Formula & Space group & System & Theory & Remark & Cell volume per atom [Å3/atom] & lab value \\
\hline
Ti4MnCu & P4/mmm & - & PET-OMat-S (machine-learned potential) & - & 15.0 & - \\
trigonal In$_{3}$Al$_{3}$Sb$_{4}$As$_{2}$ & P3m1 & - & r2SCAN & - & 30.0 & - \\
ScTi2AsO6 & R3 & - & SevenNet-l3i5 (machine-learned potential) & - & 12.3 & - \\
rhombohedral TaPd & R$\bar{3}$m & - & r2SCAN & - & 16.3 & - \\
monoclinic TiMo$_{3}$SSe$_{7}$ & Cm & pressurized to 1 GPa & rev-vdW-DF2 & - & 19.9 & - \\
trigonal Li$_{14}$P$_{2}$N$_{6}$O$_{3}$ & P$\bar{3}$ & - & PET-OMat-S (machine-learned potential) & - & 9.0 & - \\
tetragonal Cu$_{3}$SbSe$_{4}$ & I$\bar{4}$2m & uniaxial strain ∥ [001]: +2% & AM05 & - & 22.8 & unstrained Cu3SbSe4 (I-42m): volume 22.59 Å³/atom (diffraction) \\
monoclinic Fe$_{2}$Al$_{9}$ & P2$_{1}$/c & - & PBEsol & - & 15.0 & - \\
rhombohedral HgZnSSe & R3m & +3% (0001) biaxial strain & LDA & - & 23.9 & - \\
PbHf2ZrO7 & P21/m & - & MACE-MPA-0 (machine-learned potential) & - & 15.1 & - \\
cubic Cu$_{3}$BiS$_{4}$ & P$\bar{4}$3m & - & MACE-MPA-0 (machine-learned potential) & - & 20.5 & - \\
BaCaHgAs2 & Cmc21 & - & HSE06 & - & 28.4 & - \\
monoclinic In$_{7}$AlAs$_{2}$Sb$_{6}$ & Pm & - & PET-MAD-S 1.6 (machine-learned potential) & - & 32.5 & - \\
hexagonal WMnGaC & P$\bar{6}$m2 & - & PBEsol & - & 12.0 & - \\
cubic BaCaRuAlO$_{6}$ & F$\bar{4}$3m & - & SevenNet-l3i5 (machine-learned potential) & not the ground state & 12.0 & - \\
rhombohedral Al$_{6}$BAs$_{7}$ & R3m & +2.25% (0001) biaxial strain & PET-OMat-S (machine-learned potential) & - & 23.0 & - \\
A15 V$_{3}$Ge & Pm$\bar{3}$n & - & r2SCAN & - & 13.3 & volume 13.65 Å³/atom (diffraction) \\
rhombohedral Y$_{3}$C & R$\bar{3}$m & pressurized to 1.5 GPa & MACE-MPA-0 (machine-learned potential) & - & 25.2 & - \\
rhombohedral CaRhCl$_{6}$ & R$\bar{3}$ & - & PET-MAD-S 1.6 (machine-learned potential) & - & 23.9 & - \\
tetragonal barium lithium orthosilicate & I$\bar{4}$2m & -1% (100) biaxial strain & r2SCAN+rVV10 & - & 12.1 & unstrained Li2BaSiO4 (P63cm): volume 12.55 Å³/atom (298 K, diffraction) \\
orthorhombic ZnPbP$_{2}$ & Aem2 & - & r2SCAN & - & 23.9 & - \\
monoclinic C$_{6}$H$_{5}$NO$_{3}$ & P2$_{1}$/m & pressurized to 4 GPa & rVV10 & - & 8.3 & C6H5NO3 (P21/m) at ambient pressure: volume 9.91 Å³/atom (125 K, diffraction) \\
hexagonal Ba$_{2}$TlPCl$_{2}$ & P$\bar{6}$m2 & +4.5% (0001) biaxial strain & PBEsol & - & 35.3 & - \\
cubic Cs$_{2}$TlRhCl$_{6}$ & Fm$\bar{3}$m & - & LDA & - & 27.3 & - \\
cubic Sr$_{2}$FeMoSe$_{6}$ & Fm$\bar{3}$m & - & r2SCAN & doubtful & 25.0 & - \\
monoclinic C$_{8}$H$_{7}$NO$_{2}$ & P2$_{1}$ & pressurized to 0.5 GPa & PET-MAD-S 1.6+D3(BJ) (machine-learned potential) & - & 9.0 & C8H7NO2 (P21) at ambient pressure: volume 9.86 Å³/atom (110 K, diffraction) \\
Sc3BiO & Pm-3m & - & r2SCAN & - & 18.1 & - \\
orthorhombic CoAg$_{2}$Ni$_{6}$Cu$_{6}$ & Fmm2 & - & PBEsol & - & 11.6 & - \\
A-type Y2O3 & P-3m1 & -1.2% uniaxial strain along [1-100] & PET-OMat-S (machine-learned potential) & - & 13.7 & unstrained Y2O3 (Ia-3): volume 14.87 Å³/atom (diffraction) \\
Ti5Co2 & C2/c & - & r2SCAN & - & 15.3 & - \\
pyrochlore Lu$_{2}$Pt$_{2}$O$_{7}$ & - & -1.2% (111) biaxial strain & PBEsol & - & 11.4 & - \\
W2TiMoS8 & P3m1 & -0.8% biaxial strain in the (0001) plane & BEEF-vdW & - & 19.5 & - \\